When Bi2Ca (Cmcm) is measured, the resistivity is 47.34 μΩ cm (single crystal, 300 K, PPMS). With PBEsol with spin–orbit coupling, we obtain for Bi$_{2}$Ca in Cmcm, #63 an electrical resistivity along the a axis at 300 K of 43 μΩ cm, a ρ$_{b}$(300 K) of 140 μΩ cm and a c-axis resistivity at 300 K of 46 μΩ cm.

With DFT-r2SCAN, we obtain for ThSi in Pnma, #62 an electrical resistivity along the a axis at 300 K of 79 μΩ cm, a ρ$_{b}$(300 K) of 64 μΩ cm and a c-axis resistivity at 300 K of 49 μΩ cm.

Calculations on Sr2CuGa7 in P-4m2 with DFT-r2SCAN yield an electrical resistivity along the a axis at 300 K of 25 μΩ cm and a c-axis resistivity at 300 K of 72 μΩ cm.

With DFT-r2SCAN, we obtain for NiHo₂As₂ in P6₃/mmc an electrical resistivity along the a axis at 300 K of 54 μΩ cm and a c-axis resistivity at 300 K of 130 μΩ cm.

Calculations on Al$_{6}$CoGe$_{2}$ in P$\bar{6}$2m, #189 with DFT-r2SCAN yield an electrical resistivity along the a axis at 300 K of 24 μΩ cm and a c-axis resistivity at 300 K of 7.9 μΩ cm.

With DFT-r2SCAN, we obtain for Ni$_{2}$BaSi$_{2}$ in Cmcm, #63 an electrical resistivity along the a axis at 300 K of 25 μΩ cm, a ρ$_{b}$(300 K) of 28 μΩ cm and a c-axis resistivity at 300 K of 26 μΩ cm.

Calculations on Ga$_{2}$Nb$_{3}$ in P4/mbm, #127 with DFT-r2SCAN yield an electrical resistivity along the a axis at 300 K of 26 μΩ cm and a c-axis resistivity at 300 K of 12 μΩ cm.

Calculations on Al$_{2}$TaTi$_{3}$C$_{2}$ in P3m1, #156 with PBEsol with spin–orbit coupling yield an electrical resistivity along the a axis at 300 K of 16 μΩ cm and a c-axis resistivity at 300 K of 47 μΩ cm.